Simulation summary

Calculations on a 2D sheet of BiSbSeTe2 (biaxial strain ε∥ = +4%) with RPBE yield a computed band gap of 0.39 eV.
With mBJ, we obtain for GeSnO4 (Cmmm, No. 65) a computed band gap of 2.56 eV.
Calculations on rock-salt AgF (Fm-3m) with AM05 yield a computed band gap of 0.00 eV. Experimentally, it has a band gap of 2.8 eV (4.8 K).
With r²SCAN0, we obtain for ScAlO3 (R32, No. 155) (under uniaxial strain of +2% in the [0001] direction) a computed band gap of 7.62 eV.